In the lab, BP (F-43m) at ambient pressure shows a volume of 11.77 Å³/atom (diffraction). When BP (boron phosphide) (space group P63/mmc, No. 194) (at 3 GPa) is calculated with LDA, the V/N is 14.2 Å3/atom. When PdCoOS (space group R3m, No. 160) (+2% biaxial strain in the (11-20) plane) is calculated with PET-MAD-S 1.6 (machine-learned potential), the V/N is 13.0 Å3/atom.